Computed values

Task: estimate the r2SCAN+rVV10 result for tetragonal bismuthyl chloride.
Answer: highest vibrational frequency at Γ including longitudinal-transverse optical splitting 543 cm-1

Task: estimate the vdW-DF2 result for gadolinium orthoaluminate perovskite.
Answer: cell length a 5.447 angstrom, unit cell dimension b 7.618 angstrom and unit-cell edge length c 5.363 angstrom
Experimentally, it has a = 5.305, b = 7.449, c = 5.254 Å (295 K, diffraction, on the paper's own axes).

Q: What does vdW-DF-cx give for α-vanadia (No. 59)?
A: The cell length a is 3.542 angstrom, the unit cell dimension b is 11.572 angstrom and the unit-cell edge length c is 4.339 angstrom.
As measured, it has a = 11.52 Å (oP14, on the paper's own axes).

Q: What does rev-vdW-DF2 give for alpha-LiAlSi2O6?
A: The cell volume per atom is 9.9 A^3/atom.
When it is measured, the volume is 9.73 Å³/atom (297 K, diffraction).

Task: estimate the r2SCANh result for Ag2VI3O11 (No. 61) (geometry from r2SCAN plus rVV10 nonlocal correlation).
Answer: calculated direct band gap 1.75 eV

Q: What does rev-vdW-DF2 give for RhPb (P6/mmm)?
A: The cell volume per atom is 21.2 A^3/atom.
When it is measured, the volume is 20.61 Å³/atom (diffraction).

Q: What does HSE06+D3 give for diamond cubic elemental tin?
A: The ωTO(Γ) is 204 cm-1 and the longitudinal optical phonon frequency at the Γ point is 204 cm-1.
In experiments on Sn (Fd-3m), the zone-centre TO phonon is 5.897 THz (α (diamond)) and the zone-centre LO phonon is 197 cm⁻¹ (α, 300 K).

Task: estimate the SCAN result for α-stannous sulfide.
Answer: formation energy per atom -0.47 eV per atom
Experimentally, it has a formation enthalpy of -100 kJ/mol (298 K).

Task: estimate the hybrid DFT (HSE06) result for iron(II) pyroborate (No. 2) (remark: in its own antiferromagnetic order).
Answer: magnetic moment per atom 0.00 μ_B/atom

Q: What does r2SCANh give for wurtzite cadmium(II) selenide?
A: The bulk elastic modulus is 53 GPa.
In experiments on it, the bulk modulus is 53 GPa.

Task: estimate the PBEsol with ACBN0's U's result for Tl3TaS4 (No. 217) (geometry from r2SCAN plus rVV10 nonlocal correlation).
Answer: calculated energy band gap 3.05 eV
When Tl3TaS4 (I-43m) is measured, the optical gap is 2.6 eV (optical transmittance edge).

Q: What does vdW-DF2 give for double perovskite barium nickel tungstate?
A: The m_spin(Ni) is 1.57 μ_B.
Experimentally, Ba2NiWO6 (Fm-3m) has an ordered moment of 2.3 μB (perovskite, for Ni, neutron diffraction).

Q: What does RPBE give for LiSn2As2 (No. 166)?
A: The longitudinal elastic wave velocity is 2.98 km s⁻¹, the transverse speed of sound is 1.48 km s⁻¹ and the Debye temperature (ΘD) is 153 K.

Task: estimate the DFT (PBEsol) result for BST 50/50 (No. 225).
Answer: cell volume per atom 12.2 A^3/atom

Q: What does vdW-DF3-opt2 give for vanadyl molybdate (No. 85)?
A: The m_spin(V) is 0.48 μ_B.
When it is measured, the ordered moment is 0.41 μB (for V, 2 K, neutron powder diffraction).

Task: estimate the PBE0 result for cobalt monoboride (No. 62).
Answer: m_spin(Co) 0.00 μ_B

Q: What does HSE06+D3 give for CaZn2 (Imma)?
A: The orientation-averaged shear modulus G is 29.7 GPa, the tensile modulus (isotropic) is 74.7 GPa, the aggregate Poisson's ratio is 0.258, the stiffness matrix element C11 is 126 GPa, the stiffness matrix element C12 is 11.3 GPa and the stiffness matrix element C13 is 31.6 GPa.

Task: estimate the SCAN result for sphalerite-type copper monofluoride.
Answer: cell length a 4.771 angstrom

Task: estimate the hybrid DFT (HSE06) result for Sr2Co2O5 (Ima2) (remark: in its own antiferromagnetic order).
Answer: magnetic moment per atom 0.00 μ_B/atom

Q: What does PET-MAD, Reuss's bound at 300 K, on a structure that the potential relaxed and DFT didn't give for rock salt strontium monotelluride (No. 225)?
A: The bulk elastic modulus is 34 GPa.
Experimentally, SrTe (Fm-3m) has a bulk modulus of 40 GPa (powder, high-pressure X-ray diffraction).

Task: estimate the DD-r2SCANH with spin-orbit coupling result for CdSiP2 (I-42d) (on the r2SCAN structure).
Answer: calculated direct band gap 2.09 eV
Measurements on it find a smallest direct gap of 2.71 eV (300 K, reflectance spectra).

Q: What does revPBE+D3 give for C15 ZrCr2?
A: The magnetic moment per atom is 0.00 μ_B/atom.

Task: estimate the DFT-LDA result for mercury dichloride (No. 62).
Answer: cell volume per atom 24.4 A^3/atom
As measured, it has a volume of 27.37 Å³/atom (diffraction).

Q: What does vdW-DF2 give for CsYCdSe3 (Cmcm)?
A: The calculated direct band gap is 1.76 eV.
When it is measured, the optical gap is 2.54 eV (for light along the 11.1 Å axis, at an unstated temperature, by optical absorption, on a single crystal).

Q: What does BLYP give for B2 HfRh?
A: The longitudinal elastic wave velocity is 3.89 km s⁻¹, the transverse speed of sound is 1.36 km s⁻¹ and the Debye temperature (ΘD) is 172 K.
Measurements on HfRh (phase not stated) find a Debye temperature of 270 K (calorimetric, annealed 3 h at 1600 °C, low-temperature specific heat).

Q: What does OFR2 give for Ni2ZrAl (Fm-3m)?
A: The formation energy per atom is -0.61 eV per atom.

Task: estimate the RPA result for Rh2O3 (R-3c) (on the r2SCAN structure).
Answer: atomization energy per atom 4.54 eV per atom

Task: estimate the QSGW result for Bi2Hg3S2Cl8 (No. 12) (geometry from r2SCAN plus rVV10 nonlocal correlation).
Answer: calculated energy band gap 5.33 eV
When it is measured, the band gap is 3.26 eV (optical measurement).

Q: What does B3LYP give for ferrosilite (iron(II) metasilicate) (No. 61)?
A: The cell volume per atom is 11.6 A^3/atom.
Experimentally, it has a volume of 10.94 Å³/atom (diffraction).

Q: What does BLYP give for CdI2-type cobalt dibromide (remark: it relaxed far from the starting structure; from a calculation that gave no moduli)?
A: The stiffness matrix element C11 is 30.7 GPa, the stiffness matrix element C12 is 11.7 GPa, the stiffness matrix element C13 is 0.0 GPa, the stiffness matrix element C33 is 0.1 GPa, the stiffness matrix element C44 is 0.1 GPa and the stiffness matrix element C66 is 9.5 GPa.

Task: estimate the DFT (r2SCAN) result for RbAuI3 (No. 12).
Answer: atomization energy per atom 2.37 eV per atom

Q: What does rVV10 give for hexagonal Pd2Ge?
A: The magnetic moment per atom is 0.00 μ_B/atom.